First-principles data

According to r²SCAN, YCd3 (Pm-3m) has a volume per atom of 24 Å³ per atom. When YCd3 (Fm-3m) is measured, the volume is 25.45 Å³/atom (diffraction).

At the r2SCAN+rVV10 level, Li₄Zn₇Sn₃P₁₀ (C2, monoclinic) shows a volume per atom of 19 Å³ per atom.

At the GGA-PBE level, Li₂PdSe₂ (Immm, orthorhombic) shows a volume per atom of 22 Å³ per atom.

At the r²SCAN level, GdHS₂ (P2₁/m, monoclinic) shows a volume per atom of 20 Å³ per atom.

According to r2SCAN+rVV10, LiCaBiTe (P4/nmm) has a volume per atom of 27 Å³ per atom.

According to r2SCAN+rVV10, BaF₆ (I4₁/amd, tetragonal) has a volume per atom of 17 Å³ per atom.

According to r²SCAN, LiIrPtAl (P4/nmm, tetragonal) has a volume per atom of 13 Å³ per atom.

According to r²SCAN, MoFeP₂ (P6₃/mmc, hexagonal) (spin polarisation off) has a volume per atom of 13 Å³ per atom.

At the r²SCAN level, ScB₂C (R3̄m, rhombohedral) shows a volume per atom of 10 Å³ per atom.

At the r²SCAN level, Yb₃InP (P4/mmm, tetragonal) shows a volume per atom of 28 Å³ per atom.

At the r²SCAN level, Bi₂Po (P3̄m1, trigonal) shows a volume per atom of 37 Å³ per atom.

At the r2SCAN+D4 level, beta-cadmium uranate shows a volume per atom of 14 Å³ per atom. Experimentally, it has a volume of 14.09 Å³/atom (diffraction).

At the r²SCAN level, Sr₂MnZnSb₂F₂ (P4̄m2, tetragonal) shows a volume per atom of 22 Å³ per atom.

According to r²SCAN, Mg₂MnGa₃ (Cmcm, orthorhombic) has a volume per atom of 17 Å³ per atom.

At the r²SCAN level, TiMoNi₆ (P6̄m2, hexagonal) shows a volume per atom of 11 Å³ per atom.

At the optB86b-vdW level, BiAlTe (R3̄m, rhombohedral) shows a volume per atom of 33 Å³ per atom.

At the r²SCAN level, RaSn₂P₂ (I4₁/amd, tetragonal) shows a volume per atom of 31 Å³ per atom.

According to r2SCAN+rVV10, KPbLaCl₆ (P6̄, hexagonal) has a volume per atom of 25 Å³ per atom.

According to GGA-PBEsol, Zr₂TiS₄ (C2/m, monoclinic) has a volume per atom of 18 Å³ per atom.

At the r²SCAN level, NaRhGeO₄ (Pnma, orthorhombic) shows a volume per atom of 12 Å³ per atom.

At the r2SCAN+rVV10 level, Tl2PoO3 (Pnma) shows a volume per atom of 20 Å³ per atom.

At the optB86b-vdW level, Be2(NO2)F5 (C2) shows a volume per atom of 12 Å³ per atom.

According to r2SCAN+rVV10, Na₃AlAs₂ (Ibam, orthorhombic) has a volume per atom of 24 Å³ per atom.

At the r²SCAN level, Sr2HgWO6 (C2/m) shows a volume per atom of 14 Å³ per atom.

At the GGA-PBEsol level, BiNbS₂ (R3m, rhombohedral) shows a volume per atom of 21 Å³ per atom.

According to r²SCAN, PtTl₂ (I4/mcm, tetragonal) has a volume per atom of 23 Å³ per atom. Experiment gives PtTl2 (I4/mcm) a volume of 21.58 Å³/atom (diffraction).

According to r2SCAN+D4, xenotime YPO4 (I41/amd) has a volume per atom of 12 Å³ per atom. Measurements on YPO4 (I41/amd) find a volume of 11.90 Å³/atom (diffraction).

According to r2SCAN+rVV10, lithium metasilicate (Cmc2₁, orthorhombic) has a volume per atom of 10 Å³ per atom. When Li2SiO3 (Cmc21) is measured, the volume is 9.83 Å³/atom (298 K, diffraction).

According to r²SCAN, KNaPdTe₂ (Cmc2₁, orthorhombic) (spin polarisation off) has a volume per atom of 32 Å³ per atom.

At the r2SCAN+rVV10 level, Ba₄Ti₃SnO₁₂ (R3m, rhombohedral) shows a volume per atom of 13 Å³ per atom.

According to r2SCAN+rVV10, K₃H (P3̄m1, trigonal) has a volume per atom of 45 Å³ per atom.

According to r2SCAN+rVV10, rubidium germanium bromide (Pna2₁, orthorhombic) has a volume per atom of 34 Å³ per atom. Experiment gives RbGeBr3 (Pna21) a volume of 34.80 Å³/atom (diffraction).